With r2SCAN+rVV10, we obtain for monoclinic HfWSeTe₃ in Pm a V/N of 26 Å^3/atom. Calculations on cubic NaAg₃VTe₄ in P4̄3m with DFT (PBEsol) yield a V/N of 30 Å^3/atom. Calculations on monoclinic Mg₄MnCd₃S₄Te₄ in Cm (+1.5% [010] uniaxial strain) with MACE-MPA-0+D3(BJ) (machine-learned potential) yield a V/N of 28 Å^3/atom. Calculations on BaCuO2 in Cmmm (+1.6% uniaxial strain along [010]) with DFT (PBEsol) yield a V/N of 15 Å^3/atom. Calculations on tetragonal NiCu₇ in I4/mmm with GFN1-xTB (tight binding) yield a V/N of 14 Å^3/atom. With DFT (PBEsol), we obtain for monoclinic Ga₈B₄AsPSb₁₀ in Cm a V/N of 24 Å^3/atom. When Fe3O4 (Fd-3m) is measured, the volume is 10.56 Å³/atom (diffraction). With r2SCAN meta-GGA, we obtain for Fe3O4 in Cmcm (remark: not the ground state) a V/N of 10 Å^3/atom. Calculations on monoclinic Zr₂VCo₂Cu in P2₁/m with r2SCAN meta-GGA yield a V/N of 15 Å^3/atom. With WC, we obtain for Y4CoCuS2 in Amm2 (+1.5% biaxial strain in the (001) plane) a V/N of 21 Å^3/atom. Calculations on tetragonal AgHg₂GaTe₄ in I4̄2m (-0.75% (001) biaxial strain) with r2SCAN meta-GGA yield a V/N of 33 Å^3/atom. With HSE06 hybrid DFT, we obtain for monoclinic Ag₂YGaGeO₆ in C2 (at 6 GPa) a V/N of 13 Å^3/atom. With MS-PBEl, we obtain for tetragonal TaPd in P4/nmm (+1% [100] uniaxial strain) a V/N of 16 Å^3/atom. Calculations on rhombohedral Sc₄CuZnGa₂ in R3̄m with DFT (PBEsol) yield a V/N of 18 Å^3/atom. Experimentally, unstrained BiOBr (P4/nmm) has a volume of 20.64 Å³/atom (diffraction). With rev-vdW-DF2, we obtain for tetragonal bismuth oxybromide (-3% (001) biaxial strain) a V/N of 21 Å^3/atom. With DFT (PBEsol), we obtain for tetragonal HfCuIr₂Co₂Al₂ in P4̄m2 (-1.5% (001) biaxial strain) a V/N of 13 Å^3/atom. Calculations on rhombohedral BaAgBr₆ in R3̄m with PET-MAD-S 1.6 (machine-learned potential) yield a V/N of 32 Å^3/atom.